LiO4I (space group I4_1/a) by PBE+D3(BJ) => low-frequency dielectric constant 12.1
Li3Cl2Br (space group Immm) by DFT (PBEsol) => low-frequency dielectric constant 14.2
Hf5ZrN8 (space group I-4) by DFT (PBEsol) => low-frequency dielectric constant 14.5
In3AlGa2N6 (space group P31m) by DFT (PBEsol) (remark: doubtful) => low-frequency dielectric constant 12.3
lithium oxide (space group Fm-3m) by r2SCAN meta-GGA => low-frequency dielectric constant 7.0 [measured: static permittivity = 8.8 (polycrystal, 298 K)]
ordered Al0.5Ga0.5N (space group Cm) by DFT (PBE) => low-frequency dielectric constant 9.7
K2NaAlH6 (space group Fm-3m) by DFT (PBEsol) => low-frequency dielectric constant 8.3
Si6SnGe5 (space group P31m) by r2SCAN meta-GGA (remark: doubtful) => low-frequency dielectric constant 13.3
ordered Si0.75Ge0.25O2 (space group P1) by r2SCAN+D3(BJ)-ATM => low-frequency dielectric constant 3.5
ordered Mg0.5Zn0.5Al2O4 (space group F-43m) by DFT (PBEsol) => low-frequency dielectric constant 8.5
GeTiO3 (space group R-3) by DFT (PBEsol) => low-frequency dielectric constant 28.2
ordered Ga0.5Al0.5InO3 (space group R3) by DFT (PBEsol) => low-frequency dielectric constant 13.9
NaAgN2O4 (space group Cm) by DFT (PBE) => low-frequency dielectric constant 6.2 [measured: NaAgN2O4 (phase not stated): static permittivity = 4.5 (298 K, at 9.4 GHz)]
SnGeSi2O8 (space group P1) by DFT (PBEsol) => low-frequency dielectric constant 5.2
Ga3As2PO12 (space group C2) by DFT (PBEsol) => low-frequency dielectric constant 6.3
ordered ZnTe0.25Se0.75 (space group P-43m) by DFT (PBEsol) (remark: doubtful) => low-frequency dielectric constant 11.0
Sr2HfZrO6 (space group I4/m) by DFT (PBE) => low-frequency dielectric constant 46.3
AlGa2P3 (space group Cmc2_1) by DFT (PBE) => low-frequency dielectric constant 11.8
YScTa2O8 (space group P2) by DFT (PBEsol) => low-frequency dielectric constant 23.4
alpha-gallium phosphate by DFT (PBEsol) => low-frequency dielectric constant 5.9 [measured: static permittivity = 6.6 (alpha-quartz type, single crystal, along c, 298 K, clamped)]
RbKPtCl6 (space group F-43m) by DFT (PBEsol) => low-frequency dielectric constant 7.7
ordered Hf0.5Ti0.5O2 (space group P2/c) by DFT (PBE) => low-frequency dielectric constant 25.7 [measured: Hf0.5Ti0.5O2 (Pbcn): static permittivity = 33.3 (ceramic, quenched (high) form)]
MgSn2Br6 (space group P-31m) by r2SCAN meta-GGA => low-frequency dielectric constant 22.7
YF3 (space group Pm-3m) by DFT (PBE) => low-frequency dielectric constant 6.4 [measured: YF3 (Pnma): static permittivity = 9.723 (along b, 295 K, polarized infrared reflectance)]